Task: estimate the optB86b-vdW result for geikielite (TiMgO₃) (space group R-3, #148) (remark: without LO-TO splitting).
Answer: highest zone-center phonon frequency 703 cm-1
As measured, it has a highest zone-centre phonon of 714 cm⁻¹ (powder, 293 K, Raman spectroscopy).